DFT results

With MEAM (force field), we obtain for γ′-Pt3Al (uniaxial [111] strain of -1.5%) a lowest ω_opt(Γ) (< 0 if imaginary) of 128.4 cm^-1.
With DFT (PBEsol), we obtain for NbPdSi in P-62m an average DOS within approximately ±0.2 eV of the Fermi level of 0.832 states/eV per atom, a polycrystalline shear modulus in the Voigt-Reuss-Hill approximation of 104.3 GPa, an aggregate Young's modulus Y (VRH) of 268.7 GPa, an elastic stiffness constant C11 of 343.9 GPa, an elastic stiffness constant C12 of 140.7 GPa and an elastic stiffness constant C13 of 161.7 GPa.
Calculations on Al2 Mg1 Se4 in I-42m, tetragonal (under biaxial strain of +1.5% in the (001) plane) with hybrid DFT (HSE06) yield a calculated Eg of 3.00 eV.
With hybrid DFT (HSE06), we obtain for Ga1 In1 Lu1 in P-6m2, hexagonal a volume of 21.9 A^3/atom.
With DFT (PBEsol), we obtain for Bi1 I3 Zn3 in Pm, monoclinic a calculated Eg of 0.27 eV.
In experiments on unstrained NbSe2 (P-6m2), the volume is 22.24 Å³/atom (diffraction). With r2SCAN+D3(BJ), we obtain for 1T-NbSe2 in P-3m1 (-0.75% uniaxial strain along [1-100]) a volume of 21.7 A^3/atom.
With PET-OMat-S (machine-learned potential), we obtain for NaAlSnTe3Se in P1 a bulk modulus B0 of 15 GPa.
Measurements on HfO2 (P21/c) find a smallest direct gap of 5.61 eV (monoclinic, powder, 300 K, diffuse reflectance). With GW (G₀W₀@HSE06), we obtain for monoclinic hafnium(IV) oxide in P2_1/c, monoclinic a calculated lowest direct bandgap of 6.274 eV.
With DFT (PBEsol), we obtain for Ru4RhAl in P-6m2 a volume of 13.5 A^3/atom.
With DFT (r2SCAN), we obtain for ordered Sc0.25In0.25Al0.5N in P-4m2, tetragonal a ΔEf of -1.24 eV atom⁻¹.
Calculations on Mg6 O1 S3 Se2 in P1, triclinic with DFT (r2SCAN) yield a ΔEf of -1.73 eV atom⁻¹.
Calculations on Ba2 Br1 C1 Cl1 N2 in Cm, monoclinic with DFT-LDA yield a calculated Eg of 4.16 eV.
Calculations on C2 Lu3 in P-3m1, trigonal with hybrid DFT (HSE06) yield an average DOS within approximately ±0.2 eV of the Fermi level of 0.241 states/eV per atom, a polycrystalline shear modulus in the Voigt-Reuss-Hill approximation of 32.35 GPa, an aggregate Young's modulus Y (VRH) of 82.60 GPa, an elastic stiffness constant C11 of 195.2 GPa, an elastic stiffness constant C12 of 47.11 GPa and an elastic stiffness constant C13 of 13.59 GPa.
With DFT (PBEsol), we obtain for BaSrScNbO6 in Cm (remark: without LO-TO splitting) a top zone-centre optical mode of 798 cm^-1.
With hybrid DFT (HSE06), we obtain for double perovskite Ba2ScNbO6 in Fm-3m a calculated lowest direct bandgap of 4.234 eV.
Calculations on Pb3S2Se in C2/c (-0.8% biaxial strain in the (001) plane) with DFT (PBEsol) (remark: doubtful: the gap is so narrow that the bands may be crossed or inverted) yield a calculated lowest direct bandgap of 0.160 eV.
With MACE-MPA-0 (machine-learned potential), we obtain for Ge7 Sb1 in R3m, rhombohedral a ΔEf of 0.24 eV atom⁻¹.
With DFT-LDA, we obtain for Al1 Ga2 P2 Sb1 in Cm, monoclinic a calculated Eg of 0.75 eV.
With PET-OMat-S (machine-learned potential), we obtain for TiAgCu4 in F-43m a lowest ω_opt(Γ) (< 0 if imaginary) of 89.40 cm^-1.
Calculations on Cu1 Ge1 In1 in F-43m, cubic with PET-OMAD-S (machine-learned potential) (remark: without LO-TO splitting) yield a top zone-centre optical mode of 169 cm^-1.
With hybrid DFT (HSE06), we obtain for Sr2AuAs in Fm-3m a mass density of 6.681 g/cc, an average nearest-neighbour interatomic distance of 3.305 Å, an a-axis length of 7.632 Å and an average distance from the Sr site to its 8 nearest neighbors of 3.305 Å.
Calculations on Mg1 Ru2 Sc3 in P4/mmm, tetragonal with WC (remark: doubtful) yield an average DOS within approximately ±0.2 eV of the Fermi level of 0.657 states/eV per atom.
Calculations on ordered Al0.75In0.25As in P-43m, cubic (at 3 gigapascals) with DFT (PBEsol) (remark: without LO-TO splitting) yield a top zone-centre optical mode of 376 cm^-1.
Calculations on ordered Sn0.3Ge0.7 in R3m, rhombohedral with GFN1-xTB (tight binding) yield a volume of 26.8 A^3/atom.